K3SnTe3 (P21/c): theory against experiment

Volume
- calculated, r2SCAN+rVV10: 39.53 Å³/atom
- lab: 40.08 Å³/atom (diffraction)